{"compound": "Ni₂KF₅", "space_group": "Imma", "method": "PBE+U", "volume [Å³ per atom]": 14.7}
{"compound": "CoPdLa₄O₈", "space_group": "C2/m", "method": "PBE", "net magnetic moment μ [μB per atom]": 0.17}
{"compound": "SnV₃Nb₃Ge", "space_group": "Pmm2", "method": "PET-OMat-S (machine-learned potential)", "G_VRH [GPa]": 50.15, "Hill-averaged Young's modulus [GPa]": 135.1}
{"compound": "Sn₃TiS₄Se₄", "space_group": "P3m1", "system": "+1.5% (0001) biaxial strain", "method": "SevenNet-0+D3(BJ) (machine-learned potential)", "volume [Å³ per atom]": 23.0}
{"compound": "trigonal tellurium", "space_group": "P3₂21", "system": "-0.8% (0001) biaxial strain", "method": "r2SCAN+D3(BJ)", "elastic strain energy [meV/atom]": 0.405, "half-trace of the in-plane stress tensor (compression negative) [GPa]": -0.189}
{"compound": "VTi₂HfSi₄", "space_group": "Pmm2", "method": "r²SCAN", "volume [Å³ per atom]": 15.2}
{"compound": "Ti₂PbBaO₆", "space_group": "P4mm", "method": "revPBE", "remark": "doubtful: it includes the strain energy of another functional's geometry", "formation energy from the elements [eV atom⁻¹]": -2.53}
{"compound": "Pd₂PtFe₃", "space_group": "P4/mmm", "method": "PBE", "net magnetic moment μ [μB per atom]": 1.64}
{"compound": "niobium pentoxide", "space_group": "Cmmm", "system": "uniaxial [100] strain of +0.8%", "method": "SevenNet-0 (machine-learned potential)", "volume [Å³ per atom]": 14.5, "lab value": "unstrained Nb2O5 (C2/c): volume 11.91 Å³/atom (diffraction)"}
{"compound": "ZnCd₅S₆", "space_group": "P3m1", "system": "+0.5% (0001) biaxial strain", "method": "PBEsol", "remark": "doubtful", "total (electronic + ionic) dielectric constant": 9.7}
{"compound": "GeOSe", "space_group": "P2₁3", "system": "at the lattice parameters of ZrOSe", "method": "PBE", "remark": "doubtful", "near-Fermi-level density of states (DOS, window half-width ≈ 0.4 eV) [states/eV per atom]": 0.224}
{"compound": "Pd₂FeMn", "space_group": "I4̄m2", "system": "at the lattice parameters of MnFeNi₂", "method": "PBE", "average distance from each atom to its closest neighbor [angstrom]": 2.512, "mean bond length between the Pd site and its 12 nearest neighbours [angstrom]": 2.557}